When ordered Zr₀.₂₅Ti₀.₇₅NiGe (P4̄3m, #215) is calculated with r2SCAN, the enthalpy of formation is -0.76 eV atom⁻¹.

We ran r2SCAN on ZrTiAs (I4/mmm, #139) and found that its enthalpy of formation is -1.11 eV atom⁻¹.

When SrAg₂GeSi (I4mm, #107) is calculated with vdW-DF2 (remark: doubtful: it includes the strain energy of another functional's geometry), the enthalpy of formation is -0.18 eV atom⁻¹.

We ran optB86b-vdW on Hf₂Se (P6₃/mmc, #194) (remark: doubtful: it includes the strain energy of another functional's geometry) and found that its enthalpy of formation is -0.85 eV atom⁻¹.

We ran optB88-vdW on LaPtInGa₂ (P4/nmm, #129) (remark: doubtful: it includes the strain energy of another functional's geometry) and found that its enthalpy of formation is -0.75 eV atom⁻¹.

We ran r2SCAN+D3(BJ) on Hf₂SnSSe₅ (Cm, #8) and found that its enthalpy of formation is -1.17 eV atom⁻¹.

We ran PET-MAD-S 1.6 (machine-learned potential) on IrF3 (R-3c) and found that its enthalpy of formation is -1.54 eV atom⁻¹. Measurements on IrF3 (R-3c) find a formation enthalpy of -1013 kJ/mol for Ir2F6 (0 K).

We ran HSE06 on LiScSi2O6 (C2/c) and found that its enthalpy of formation is -3.07 eV atom⁻¹.

When ZrTi2N4 (Cmcm) is calculated with LDA (remark: doubtful: it includes the strain energy of another functional's geometry), the enthalpy of formation is -1.88 eV atom⁻¹.

We ran r2SCAN+D3(BJ) on an ultrathin sheet of ordered As₂S₁.₅Te₁.₅ (Cm, #8) (1 layer thick) (remark: doubtful: it includes the strain energy of another functional's geometry) and found that its enthalpy of formation is 0.03 eV atom⁻¹.

We ran SevenNet-0 (machine-learned potential) on ZrPdNiSn (F-43m) and found that its enthalpy of formation is -0.59 eV atom⁻¹.

We ran r2SCAN on Cd₃S₂Te (P6₃mc, #186) and found that its enthalpy of formation is -0.70 eV atom⁻¹.

When CrTiCN (P4mm, #99) is calculated with HSE06 (remark: doubtful: it includes the strain energy of another functional's geometry), the enthalpy of formation is -0.79 eV atom⁻¹.

We ran HSE06+D3(BJ) on Ag₂RuBr₆ (R3̄, #148) (remark: doubtful: it includes the strain energy of another functional's geometry) and found that its enthalpy of formation is -0.55 eV atom⁻¹.

When ZrTi₃Nb₃ (P2₁/m, #11) is calculated with PBEsol, the enthalpy of formation is 0.06 eV atom⁻¹.

When La₃BiS₂ (P3̄m1, #164) is calculated with PBEsol, the enthalpy of formation is -1.80 eV atom⁻¹.

We ran r2SCAN on Cs₂ZnSbH (P2₁/m, #11) and found that its enthalpy of formation is -0.45 eV atom⁻¹.

We ran SOGGA on Ag₃Ga₂AlS₆ (I4̄, #82) (remark: doubtful: it includes the strain energy of another functional's geometry) and found that its enthalpy of formation is -0.56 eV atom⁻¹.

We ran GAM on LaPtAuAl2 (P4/nmm) (remark: doubtful: it includes the strain energy of another functional's geometry) and found that its enthalpy of formation is -0.46 eV atom⁻¹.

When K3Sb2 (C2/c) is calculated with PBEsol, the enthalpy of formation is -0.39 eV atom⁻¹.

When Sc₂PBi (R3m, #160) is calculated with MS0 (remark: doubtful: it includes the strain energy of another functional's geometry), the enthalpy of formation is -1.09 eV atom⁻¹.

When TiRu₃Al₂ (P4/mmm, #123) is calculated with GAM (remark: doubtful: it includes the strain energy of another functional's geometry), the enthalpy of formation is -0.70 eV atom⁻¹.

When HfTiO4 (I41md) is calculated with vdW-DF-cx, the enthalpy of formation is -3.47 eV atom⁻¹. In experiments on HfTiO4 (orthorhombic alpha-PbO2 type, disordered, Pbcn), the formation enthalpy is -2034 kJ/mol (powder, 298 K, oxide-melt solution calorimetry with tabulated oxide enthalpies).

We ran r2SCAN on TiAgAl₂ (P4mm, #99) and found that its enthalpy of formation is -0.11 eV atom⁻¹.